First-principles data

DFT (PBEsol) run on ordered AuCNTe0.5Se0.5 (space group P3m1, No. 156) finished: formation energy = 0.6 eV per atom
rSCAN run on ScTaO4 (scandium tantalate) (space group Cmmm, No. 65), ε_[010] = +1%, uniaxial finished: energy relative to the unstrained cell = 0.897 meV/atom, uniaxial stress, positive in tension = 2.870 GPa
PET-OMAD-S (machine-learned potential) run on WPtNi2Al4 (space group R3m, No. 160), ε_[11-20] = +0.75%, uniaxial finished: energy relative to the unstrained cell = 0.245 meV/atom, uniaxial stress, positive in tension = 0.699 GPa
SOGGA11-X run on CaPb2Hf3O9 (space group Cmmm) finished: computed smallest direct gap = 6.263 eV
WC run on TiAu2In (space group P4/mmm) finished: net magnetic moment = 0.2 μB per atom
BLYP run on FeNi5Pt (space group Imm2, No. 44) finished: net magnetic moment = 0.9 μB per atom
WC run on ordered TiSi0.75Ge0.25 (space group P2/m, No. 10), ε_[100] = +1.5%, uniaxial finished: density of states within about 0.2 eV of the Fermi level = 0.548 states/eV per atom, energy relative to the unstrained cell = 1.159 meV/atom, uniaxial stress, positive in tension = 1.573 GPa
CHGNet 0.3.0 (machine-learned potential) run on Ba3Ti2O3S4 (space group P63, No. 173) finished: bulk modulus = 36 GPa
r²SCANh run on AuSb3O6 (space group P2/m), at 5 GPa finished: computed smallest direct gap = 1.451 eV
DFT-LDA run on Na3Ga3Se4Te2, sheet (remark: doubtful: it includes the strain energy of another functional's geometry) finished: formation energy = -0.5 eV per atom
DFT (PBEsol) run on Ti2RhAl3 (space group Cmmm) finished: computed band gap = 0.0 eV
r2SCAN meta-GGA run on ZrRhAl5 (space group P4/mmm), -2.4% biaxial strain in the (100) plane (remark: doubtful) finished: energy relative to the unstrained cell = 19.07 meV/atom
OFR2 run on Sc2Sb (space group P4/nmm) finished: volume = 23 Å³ per atom [expt.: volume 23.09 Å³/atom (293 K, diffraction)]
r2SCAN meta-GGA run on Ta2FeZn (space group P4/mmm, No. 123) (remark: without LO-TO splitting) finished: highest zone-center phonon frequency = 209 cm⁻¹
DFT (PBEsol) run on ordered In0.4Ga0.6P (space group Imm2, No. 44) (remark: without LO-TO splitting) finished: highest zone-center phonon frequency = 367 cm⁻¹
r2SCAN meta-GGA run on Co2ZrSi2 (space group I4/mmm, No. 139) finished: lattice constant a = 3.719 Å, lattice constant c = 9.600 Å, density = 6.634 g/cm³, mean distance to the nearest neighbour = 2.357 Å, shortest distance from Co to its first shell of neighbours = 2.225 Å, longest distance from Co to its first shell of neighbours = 2.225 Å